First-principles data

With r2SCAN+rVV10, we obtain for the (213) surface of Ag2CuGeSe4 (#121) a surface energy σ of 0.5 J m⁻².
Calculations on half-Heusler MgPtSb (#216) with r2SCAN+rVV10 yield a calculated density of 9.19 g/cm3, an energy above the lowest-energy combination of other phases of -92 meV/atom, a cohesive energy E_c of 4.34 eV/atom and a DOS at E_F of 0.40 per eV per atom.
With r2SCAN+rVV10, we obtain for La2CoGaO6 (lanthanum cobalt gallium oxide) (#148) a net spin moment of 0.0 μB per atom.
With r2SCAN+U, at the ground state's structure, we obtain for GdScO3 (Pnma) an estimated E_C − E_5d(Ce³⁺) of 0.33 eV.
Calculations on Ag8Ga7TiO16 (R-3m) with HSE06 yield a calculated density of 7.06 g/cm3 and an energy above the lowest-energy combination of other phases of 60 meV/atom.
With r2SCAN+rVV10, we obtain for Gd2Ni3Si (gadolinium nickel silicide) (#166) a shear modulus G of 55 GPa and a modulus of elasticity of 144 GPa.
Calculations on CaCd2Sb2 (P-3m1) with HSE06 yield a computed E_g^dir of 0.87 eV and a computed electronic band gap E_g with SOC included of 0.56 eV.
Calculations on MgMoN2 (P63/mmc) with r2SCANh yield a computed E_g^dir of 2.35 eV, a computed electronic band gap E_g with SOC included of 1.28 eV, a calculated density of 6.44 g/cm3 and an energy above the lowest-energy combination of other phases of -228 meV/atom.
With r2SCAN, we obtain for Pt7Cu intermetallic (#225) a V/N of 15 A^3/atom. In experiments on it, the volume is 14.77 Å³/atom (diffraction).
With PBEsol, we obtain for neutral Vac_{Ti} in Ti5SiSb2 (#140) a change in net magnetic moment per vacancy of 0.00 μB.
With r2SCAN, we obtain for MnFeGe (manganese iron germanide) (#156) a computed band gap E_g of 0.0 eV.
With r2SCAN, we obtain for WMnP2 (tungsten manganese phosphide) (#11) a shear modulus G of 106 GPa and a modulus of elasticity of 243 GPa.
With r2SCAN, we obtain for the (100) surface of defect chalcopyrite cadmium thioaluminate (#82) a surface energy σ of 0.7 J m⁻².
With r2SCAN, we obtain for La3Co2Al3 intermetallic (#63) a maximum on-site magnetic moment of 1.41 μB, a μ_0M_s of 0.14 T, a magnitude of the spin polarisation P at the Fermi energy of 25 % and an energy of the lowest non-ferromagnetic order relative to the ferromagnetic state of 6 meV per magnetic atom.
Calculations on BaAl2Te4 (P4/nbm) with r2SCAN+rVV10 yield a V/N of 35 A^3/atom. In experiments on BaAl2Te4 (P4/nbm), the volume is 34.77 Å³/atom (diffraction).
Calculations on pyroxene CaCoGe2O6 with HSE06 yield a computed E_g^dir of 3.34 eV.
With r2SCAN, we obtain for CsScS2 (cesium scandium sulfide) (#194) a V/N of 26 A^3/atom.
Calculations on maslovite (BiPtTe) with r2SCAN+rVV10 yield a net spin moment of 0.0 μB per atom.
With the study of a defect in DD-RSH-CAM (in r2SCAN's lattice), we obtain for Mg_{Al} in Y4Al4O11 (yttrium aluminum oxide) (#1) a depth of the defect donor level below the conduction band edge (DD-RSH-CAM functional) of 3.40 eV, a DD-RSH-CAM acceptor transition level of the defect relative to the valence band maximum of 0.87 eV and a deepest defect level from the nearest band edge (DD-RSH-CAM) of 0.87 eV.
Calculations on the (10-11) surface of Sm2Fe4Co13 intermetallic (#160) with r2SCAN yield a r²SCAN adsorption energy of H2O of -0.15 eV, a r²SCAN adsorption energy of NH3 of -0.64 eV and a r²SCAN relative adsorption energy ΔΔE_ads(H2O − NH3) of 0.487 eV.
With r2SCAN, we obtain for MnNi4Ga3 (R-3m) a B_0 of 170 GPa.
With r2SCAN, we obtain for MgB12C2 (#74) a calculated density of 2.72 g/cm3, an energy above the lowest-energy combination of other phases of -37 meV/atom and a cohesive energy E_c of 6.28 eV/atom.
Calculations on F_{i} in Ag2CdSnTe4 (silver cadmium tin telluride) (#121) with a hydrogen-like model (on r2SCAN's band mass) (remark: a hydrogen-like estimate) yield an acceptor CTL w.r.t. VBM of 0.04 eV and a deepest defect energy level (above the VBM or below the CBM, whichever is closer) of 0.04 eV.
With r2SCAN, we obtain for the (111) surface of YPd (Cmcm) a surface energy σ of 1.1 J m⁻².
Calculations on RbDyCdSe3 (rubidium dysprosium cadmium selenide) (#63) with DD-RSH-CAM (remark: 4f levels left out) yield a computed band gap E_g of 3.7 eV.
Calculations on the (11-21) surface of Ni6Si2B (P-62m) with r2SCAN yield a molecular H2S adsorption energy (DFT, r2SCAN) of -1.04 eV.
With r2SCAN, we obtain for ThFeCo4 intermetallic (#187) a calculated density of 10.03 g/cm3, an energy above the lowest-energy combination of other phases of 90 meV/atom, a cohesive energy E_c of 4.97 eV/atom and a DOS at E_F of 1.39 per eV per atom.
Calculations on the (113) surface of Ce2CoCuGe4 (cerium cobalt copper germanide) (#38) with RPBE yield a DFT-RPBE adsorption energy E_ads of O of -1.01 eV, a CO adsorption energy using the revised PBE functional of Hammer, Hansen and Nørskov of -1.42 eV and a RPBE adsorption energy of O relative to that of CO of 0.41 eV.
With r2SCAN, we obtain for niobium monosulfide (#187) a V/N of 16 A^3/atom. Measurements on NbS (P-6m2) find a volume of 15.55 Å³/atom (diffraction).
With r2SCAN, we obtain for the dilute limit of Ge doping in NbB3 (niobium boride) (#15) a solution enthalpy ΔH_sol of germanium of 3.03 eV, a Ge dissolution enthalpy under solute-saturated conditions of 3.10 eV and a ΔV_rel(Ge) of 2.8 Å³.
With r2SCAN+rVV10, we obtain for CuSbS (Pnma) a V/N of 22 A^3/atom.
Calculations on PrIr2Si (praseodymium iridium silicide) (#141) with r2SCAN (remark: 4f levels left out) yield a computed band gap E_g of 0.0 eV.